Calculated properties

VFe5Al4 [P4/mmm] by r2SCAN + SOC → magnetic anisotropy constant -0.076 MJ/m³, magnetic anisotropy energy -0.020 meV per magnetic atom
Ag3 C2 O6 [No. 2] by r2SCAN+rVV10 → distance to the next valence band of its spin 0.43 eV
BaSrNiIr [R3m] by r2SCAN+rVV10 → net moment 0.0 μB/atom
Ba1 O6 Sr1 Ti2 [No. 225], structure from r2SCAN relaxation by evGW0 → calculated band gap 3.7 eV; vs lab value: Ba1 O6 Sr1 Ti2 (alloy, Pm-3m): band gap 3.46 eV (film, optical absorption edge)
I6 Mg1 V2 [No. 12] by r2SCAN + SOC → magnetic anisotropy constant 0.0035 MJ/m³, magnetic anisotropy energy 0.0033 meV per magnetic atom
Mo2 Pd3 Pt4 [No. 12] by r2SCAN meta-GGA → field gradient Vzz (Mo) -2.96 ×10²¹ V/m²
Na2HgO2 [I4/mmm] by r2SCAN meta-GGA → field gradient Vzz (Hg) -78.5 ×10²¹ V/m², field gradient's asymmetry (Hg) 0.00
Y3Au4Si4 [Immm], 197Au Mössbauer spectrum by r2SCAN meta-GGA → quadrupole splitting (Au) -1.22 mm/s, field gradient Vzz (Au) -10.9 ×10²¹ V/m², field gradient's asymmetry (Au) 0.57
H3 Ir1 Lu1 [No. 63], 193Ir Mössbauer parameters by r2SCAN meta-GGA → quadrupole splitting (Ir) 3.28 mm/s, field gradient Vzz (Ir) 21.3 ×10²¹ V/m², field gradient's asymmetry (Ir) 0.04
ZrFeAl [Imma] by r2SCAN + SOC → orbital moments (spins along b, Zr) -0.022 μB, orbital moments (spins along b, Fe) 0.061 μB, orbital moments (spins along b, Al) -0.003 μB, orbital moments (spins along a, Zr) -0.025 μB, orbital moments (spins along a, Fe) 0.072 μB, orbital moments (spins along a, Al) -0.003 μB
Co1 Ni12 Sb3 [No. 123] by r2SCAN meta-GGA → mean Bader charge (Co) 0.26 e, mean Bader charge (Ni) -0.10 e, mean Bader charge (Sb) 0.32 e
Pu2Ir3Zn [R-3m] by r2SCAN meta-GGA → field gradient Vzz (Ir) 26.9 ×10²¹ V/m², field gradient's asymmetry (Ir) 0.92, quadrupole coupling size (Ir) 532 MHz, highest NQR line (Ir) 301 MHz
Si2N2O glass, Ag-on-Si substitution, averaged over sites by r2SCAN meta-GGA (remark: the same calculation in HSE06 failed its lab check in oxides; a learned potential made the glass) → transition level above valence band (-1/-2) 1.97 eV
Hf1 Mn6 Si6 [No. 191] by r2SCAN + SOC → magnetic anisotropy constant 0.046 MJ/m³, magnetic anisotropy energy 0.0080 meV per magnetic atom
Al1 Ir1 Mn1 Ru1 [No. 216], 193Ir Mössbauer parameters by r2SCAN meta-GGA → quadrupole splitting (Ir) 0.26 mm/s, field gradient Vzz (Ir) 1.72 ×10²¹ V/m², field gradient's asymmetry (Ir) 0.00
B4 Co11 Dy3 [No. 191] by r2SCAN meta-GGA → states at the Fermi level 0.47 per eV per atom
Fe1 Ir5 Rh2 [No. 139] by r2SCAN + SOC → orbital moments (spins along [0 −0.63 1], Fe) 0.090 μB, orbital moments (spins along [0 −0.63 1], Rh) -0.005 μB
Ca5 O1 Sn3 [No. 140] by r2SCAN meta-GGA → universal anisotropy index 0.12
Mg3 Pt1 Y4 [No. 123] by r2SCAN meta-GGA → field gradient Vzz (Pt) -12.7 ×10²¹ V/m², field gradient's asymmetry (Pt) 0.00
Ga6 Pd1 Pt2 [No. 164] by r2SCAN meta-GGA → field gradient Vzz (Pt) -1.96 ×10²¹ V/m², field gradient's asymmetry (Pt) 0.00
Ba1 Ca1 Mg1 P2 [No. 36] by HSE06 + SOC → undoped Seebeck coefficient with scattering by density of states (600 K) -627 μV/K
Cr1 Sb2 Sc6 [No. 189] by r2SCAN meta-GGA → Curie temperature 611 K, mean field temperature 748 K, Curie Weiss temperature 748 K, magnon bandwidth 180 meV
K2AuVSe4 [Fddd], 197Au Mössbauer spectrum by r2SCAN+rVV10 → quadrupole splitting (Au) -1.28 mm/s, field gradient Vzz (Au) -12.0 ×10²¹ V/m², field gradient's asymmetry (Au) 0.14
Co1 Hf1 Sc1 [No. 12] by r2SCAN + SOC → orbital moments (spins along [0.14 0 1], Sc) 0.008 μB, orbital moments (spins along [0.14 0 1], Hf) -0.018 μB, orbital moments (spins along [0.14 0 1], Co) 0.044 μB, orbital moments (spins along b, Co) 0.040 μB
Sc4CoPt2 [R-3m] by r2SCAN + SOC → magnetic anisotropy constant 1.49 MJ/m³, magnetic anisotropy energy 1.2 meV per magnetic atom
La4ZrSn3 [I4/mcm] by r2SCAN meta-GGA → Curie temperature 120 K, mean field temperature 347 K, Curie Weiss temperature 347 K, magnon bandwidth 241 meV, spin wave stiffness 204 meV Å², exchange stiffness 0.79 pJ/m
Ga2 Se1 Te2 [No. 9] by r2SCAN + SOC → undoped Seebeck coefficient (best conducting, 600 K) -791 μV/K, undoped Seebeck coefficient (second, 600 K) -386 μV/K
monoclinic BiSe2(100) grown on cubic InP(110) by r2SCAN+rVV10 → work of separation 0.91 J/m², interface dipole 0.47 eV
Ir1 Ru1 Te6 [No. 2] by r2SCAN+rVV10 → quadrupole coupling size (Ir) 78.6 MHz, highest NQR line (Ir) 43.2 MHz
PtAgZn2 [P4/mmm] by r2SCAN meta-GGA → field gradient Vzz (Pt) 13.5 ×10²¹ V/m², field gradient's asymmetry (Pt) 0.00
Ni3 Pt4 Sb1 [No. 139] by r2SCAN + SOC → orbital moments (spins along c, Pt) 0.053 μB, orbital moments (spins along a, Pt) 0.051 μB
Au3 K3 Sb2 [No. 166] by r2SCAN+rVV10 → field gradient Vzz (Au) -39.0 ×10²¹ V/m², field gradient's asymmetry (Au) 0.27, quadrupole coupling size (Au) 516 MHz, highest NQR line (Au) 261 MHz